r2SCAN+rVV10 predicts that S replacing As in AgPAsI (Pmm2, orthorhombic) (1 in 8) (remark: doubtful: it includes the strain energy of another functional's geometry) has an energy of substitution of -1.23 eV.

PBE+D3(BJ) predicts that the neutral Se self-interstitial in Sn₂GeSSe₅ (P1, triclinic) (36-atom cell) has a largest displacement magnitude among host-lattice atoms of 1.996 Å.

PBEsol predicts that the (100) face of vanadium(IV) oxide(R) (4.6 Å film) has a density of states N(E) averaged over approximately EF ± 0.2 eV of 0.388 states/eV per atom, a spin polarization near EF of 97.00 % and a largest local spin magnetic moment μ_spin of 1.020 μB.

PBEsol predicts that the (11-20) surface of Na2Li2TeSe (R3m) (4.7 Å film) has a calculated lowest direct band-gap energy E_dir of 2.472 eV.

PBE+D3(BJ) gives ordered W₀.₂₅Mo₀.₇₅S₁.₅Se₀.₅ (Cm, monoclinic) an a-axis length of 25.16 Å, a unit-cell parameter b of 3.182 Å and a lattice constant c of 5.505 Å.

SevenNet-0 (machine-learned potential) predicts that the (100) face of nickel monoaluminide (C2/m, monoclinic) (10.7 Å film) has a surface energy σ of 1.88 J m⁻².

PBEsol predicts that Co replacing Si (site 6 of 8) in SnSi₂ (P3m1, trigonal) (1 in 32) (remark: doubtful) has an energy of substitution of 0.94 eV.

PBE gives karrooite (MgTi2O5) (Cmcm) a calculated band gap Eg of 2.84 eV. Experiment gives it a band gap of 3.4 eV (pseudobrookite).

PET-OMat-S (machine-learned potential) gives the (100) surface of TiSiO4 (Cmmm) (9.4 Å film) a surface energy σ of 0.74 J m⁻².

PBE gives the (100) face of ordered Ge₀.₅Si₀.₅O₂ (P4̄2₁m, tetragonal) (4.4 Å film) a mean NN distance of 1.675 Å, a film thickness measured between the outermost atomic centers of 3.799 Å and a shortest interatomic distance of 1.629 Å.

LDA predicts that an ultrathin sheet of TiZrPTe₂ (R3m, rhombohedral) (1 layer) has a density of states N(E) averaged over approximately EF ± 0.2 eV of 0.452 states/eV per atom.

PBEsol predicts that the (010) face of diniobium pentoxide (Pmmn, orthorhombic) (12.9 Å film) has an electron affinity of 4.63 eV. In the lab, Nb2O5 (phase not stated) shows an electron affinity of 4.33 eV.

PBE predicts that LiAg₂ (P3̄m1, trigonal) has an a-axis length of 2.929 Å, a lattice constant c of 6.865 Å, a ρ of 7.252 g/cm3, a mean NN distance of 2.779 Å and a shortest interatomic distance of 2.779 Å.

PBEsol gives O substituting for N in ZrN (P63/mmc) (1 in 18) a density of states N(E) averaged over approximately EF ± 0.4 eV of 0.276 states/eV per atom.

PBEsol gives a (111)-oriented slab of LaIn₃ (about 8 Å thick) an a-axis length of 6.651 Å, a mean NN distance of 3.194 Å and a geometric thickness (center to center of the outermost atoms) of 5.389 Å.

r2SCAN predicts that the (101̄0) face of 2H-gallium(III) antimonide (3.8 Å film) has a mean NN distance of 2.620 Å, a film thickness measured between the outermost atomic centers of 2.000 Å and a shortest interatomic distance of 2.620 Å.

PET-OMat-S (machine-learned potential) gives the (11-20) surface of InGaZnO4 (R3m) (8.3 Å film) a surface energy σ of 0.99 J m⁻².

PBE predicts that Sn replacing Ta (site 2 of 2) in ordered Na₀.₅Li₀.₅TaO₃ (R3, rhombohedral) (1 in 8) (remark: doubtful) has a total spin moment ms of the cell of 0.992 μB and a largest local spin magnetic moment μ_spin of 0.110 μB.

r2SCAN gives the (11-20) surface of Al2NP (R-3m) (9.4 Å film) a density of states N(E) averaged over approximately EF ± 0.2 eV of 0.091 states/eV per atom.

HSE06 predicts that ordered Ge₀.₈₇₅Si₀.₁₂₅ (P3m1, trigonal) has a calculated max. energy gap near EF of 0.719 eV and a calculated energy gap between occupied and unoccupied states of 0.719 eV.

HSE06@PBE predicts that MgCdZnTe3 (P63mc) has a calculated max. energy gap near EF of 1.806 eV and a calculated energy gap between occupied and unoccupied states of 1.806 eV.

PBEsol predicts that Ti4Ga3Al (Pmmm) has an a-axis length of 2.782 Å, a unit-cell parameter b of 5.551 Å and a lattice constant c of 7.899 Å.

PBE+D3(BJ) predicts that an ultrathin sheet of ordered In₀.₅Ga₀.₅Se (Cm, monoclinic) (1 layer) has a formation energy per atom of -0.45 eV atom⁻¹.

PBEsol predicts that titanium monosulphide (P6̄m2, hexagonal) has a volume per atom of 14.3 Å³/atom. As measured, TiS (R-3m) has a volume of 14.86 Å³/atom (diffraction).

PET-OMat-S (machine-learned potential) gives LiCaZr₂Pt₁₂ (I4/mmm, tetragonal) a K0 of 176 GPa.

PBEsol gives the (010) surface of Al3PAs2 (Cc) (11.9 Å film) an electron affinity of 4.50 eV.

PBEsol gives the (100) face of VMnP (P4/nmm, tetragonal) (8.7 Å film) (remark: doubtful) a magnetic moment of 0.51 μB per atom.

r2SCAN gives Ti4Mo4C5 (Cm) a density of states N(E) averaged over approximately EF ± 0.4 eV of 0.499 states/eV per atom.

vdW-DF-cx predicts that Pb₂Si₂Ge₃C (Fmm2, orthorhombic) (remark: doubtful: it includes the strain energy of another functional's geometry) has a PbSiGe₂–PbSiC₂ mixing energy (P4̄m2 endmembers as reference) of 76.91 meV/atom.

PBEsol predicts that C replacing N (next to 2 Hf, 2 Ti and 2 Zr) in ordered Hf₀.₂₅Zr₀.₅Ti₀.₂₅N (Cmmm, orthorhombic) (25% C) has a density of states N(E) averaged over approximately EF ± 0.4 eV of 0.323 states/eV per atom.

r2SCAN gives Ba replacing Sr in ordered SrZr₀.₅Ti₀.₅O₃ (I4/m, tetragonal) (1 in 6) (remark: doubtful: two programs disagree under PBEsol) an energy of substitution of 0.16 eV.

PET-MAD-S 1.6 (machine-learned potential) gives the (010) face of NbVO₅ (Cm, monoclinic) (9.3 Å film) a surface energy σ of 0.67 J m⁻².